BaPdGa (P6$_3$/mmc) | r²SCAN | formation energy: -0.63 eV atom⁻¹
MgO2 (Pa-3), Hf substituting for Mg, 1 in 8 | RS-DDH | computed max. energy gap near E$_F$: 5.434 eV | computed electronic gap between occupied and empty levels: 5.434 eV [experiment: MgO2 (Pa-3): optical gap = 4.41 eV (nanostructure, UV-Vis absorption)]
Fe$_2$Co$_3$Si$_3$ (Amm2) | HISS | computed energy gap: 0.00 eV
Ga$_8$As$_5$Sb$_3$ (P$\bar{4}$), neutral gallium antisite on the antimony site (site 1 of 2), pure-element reservoirs, 32-atom supercell | WC (remark: doubtful: it includes the strain energy of another functional's geometry) | formation energy: 1.19 eV
(10$\bar{1}$0)-oriented UPdGa surface (P$\bar{6}$2m), film 11.7 angstroms in thickness | LDA | work function φ: 3.56 eV
(010)-oriented Pt$_5$NiGe$_3$ surface (Amm2), film 5.8 angstroms in thickness | PET-OMat-S (machine-learned potential) | surface energy per unit area: 1.10 J/m2
(010)-oriented laurionite-type HPbOI surface, film 6.3 angstroms in thickness | HSE06 | computed smallest direct gap: 3.760 eV
Y$_2$CuGa (Fm$\bar{3}$m) | LDA (remark: doubtful: it includes the strain energy of another functional's geometry) | formation energy: -0.41 eV atom⁻¹
Nb2Ti3C5 (C2/m) | LDA (remark: doubtful: it includes the strain energy of another functional's geometry) | formation energy: -0.88 eV atom⁻¹
ScCo$_2$C (P6$_2$22), neutral vacant carbon site, pure-element reservoirs, 36-atom supercell | PBEsol | formation energy: 2.04 eV
La$_6$Ag$_5$Al (Cmmm) | PET-MAD-S 1.6 (machine-learned potential) | lowest ω$_{opt}$(Γ) (< 0 if imaginary): 21.63 cm-1
Cs$_2$NiCl$_5$ (I4mm) | HSE06 | formation energy: -1.50 eV atom⁻¹